Calculated properties

WMo₂ReS₈ in Cm
functional: r2SCAN+D3(BJ)
unit-cell parameter a: 25.23 Å
lattice constant b: 3.164 Å
unit cell dimension c: 5.503 Å
density ρ: 6.341 g/cm³
mean NN distance: 2.391 Å
β angle of the conventional unit cell: 102.6 deg

MgZnO2 in P3m1
functional: PBE
remark: without LO-TO splitting
highest phonon wavenumber at q = 0 (without LO–TO splitting): 516 cm^-1

Pb₂BiNbO₆ in Pmm2, 2 GPa
functional: rev-vdW-DF2
remark: doubtful
direction-averaged hole mass mh (harmonic mean): 1.438 mₑ

tetragonal BaTiO3 in P4mm, -1% uniaxial strain along [100]
functional: MACE-MPA-0 (machine-learned potential)
atomic volume: 13.4 Å³/atom
experiment: unstrained BaTiO3 (P4mm): volume = 12.86 Å³/atom (diffraction)

Pb₅C₂Ge₃ in I-4m2
functional: r2SCAN
density of states N(E) averaged over approximately EF ± 0.2 eV: 0.164 states/eV per atom

Cd₄Zn₃SeTe₆ in R3m
functional: Stillinger-Weber (force field)
elastic tensor component C44: 18.12 GPa

Mg₂PdZn in P4/mmm, -2% axial strain in the [110] direction
functional: PBEsol
remark: doubtful
avg. Fermi velocity vF: 9.113 10⁵ m/s
ΔE vs. the undeformed cell: 2.751 meV per atom

MnFeCo3Ni3 in P4mm, +0.75% biaxial strain in the (001) plane
functional: SevenNet-l3i5 (machine-learned potential)
atomic volume: 11.0 Å³/atom

Y₃GaO₆ in Cmc2₁, +1% axial strain in the [001] direction
functional: GLLB-SC
conduction-band effective mass: 0.54 mₑ

CsKV₂F₈ in P4/nmm
functional: PBE+U
maximum local spin moment: 1.890 Bohr magnetons

NbTa₂MoC₄ in Cmm2
functional: PBE
atomic volume: 11.3 Å³/atom

cubic barium plumbate
functional: LDA
remark: doubtful
density of states N(E) averaged over approximately EF ± 0.2 eV: 0.133 states/eV per atom

SnPbZr₂O₆ in P4/mmm
functional: PBE
remark: doubtful
conduction-band effective mass: 0.27 mₑ

TiSi₂O₆ in C2
functional: r2SCAN
heat of formation: -3.10 eV per atom

Ag₃Zn₃Ge₂ in Pmm2
functional: r2SCAN
density of states N(E) averaged over approximately EF ± 0.2 eV: 0.299 states/eV per atom

Ni₄TiSiO₈ in F-43m, uniaxial strain ∥ [001]: +1.6%, transverse dimensions constant
functional: PBEsol
calculated energy band gap: 0.71 eV

EuPt₂CP in Cmcm
functional: PBE+U
magnetization M: 0.00 μ_B/atom

Pb₂HfTiO₆ in I4mm, +2% (100) biaxial strain
functional: RPBE
direction-averaged hole mass mh (harmonic mean): 0.554 mₑ

Ge₃Sn in P-4m2, +1% (100) biaxial strain
functional: LDA
atomic volume: 25.7 Å³/atom

Si3Ge3N8 in Pm, +1% biaxial strain in the (001) plane, other dimensions held
functional: PBE
remark: doubtful
ΔE vs. the undeformed cell: 3.255 meV per atom

NbVC in P4/nmm
functional: WC
density of states N(E) averaged over approximately EF ± 0.2 eV: 0.450 states/eV per atom

GeSi₂N₄ in Cc, -0.75% (001) biaxial strain
functional: PBEsol
ΔE vs. the undeformed cell: 1.914 meV per atom
average in-plane stress (tensile positive): -3.868 GPa

Bi₂TaPO₈ in Cm
functional: PBEsol0
calculated energy band gap: 4.80 eV

CuPF₄ in Cmmm, 12 GPa
functional: PBEsol
magnetization M: 0.04 μ_B/atom

Bi₂PbZrO₆ in Pmm2
functional: PBE
direction-averaged hole mass mh (harmonic mean): 1.128 mₑ

ZrTiTa₂Ir₄Si₄ in Pm, -1% (001) biaxial strain
functional: r2SCAN+rVV10
density of states N(E) averaged over approximately EF ± 0.4 eV: 0.466 states/eV per atom

Au₃Ag₃Sn₂ in Pmm2
functional: PBEsol
heat of formation: -0.08 eV per atom

SnCdGe2P4 in Cm
functional: PBEsol
average P-site bond length (2 nearest neighbors): 2.353 Å

GeSi₁₅ in Amm2, +1% (010) biaxial strain
functional: GFN1-xTB (tight binding)
conduction-band effective mass: 0.36 mₑ

2H-WSe2 in P63/mmc
functional: PBE+D3(BJ)
remark: without LO-TO splitting
highest phonon wavenumber at q = 0 (without LO–TO splitting): 306 cm^-1
experiment: highest zone-centre phonon = 310 cm⁻¹ (resonant Raman scattering)

Zr₂Rh₄AlPb in R-3m
functional: LDA
remark: doubtful: it includes the strain energy of another functional's geometry
heat of formation: -0.75 eV per atom

CaSnF4 in P4/nmm
functional: HSE06@PBE
calculated energy band gap: 4.42 eV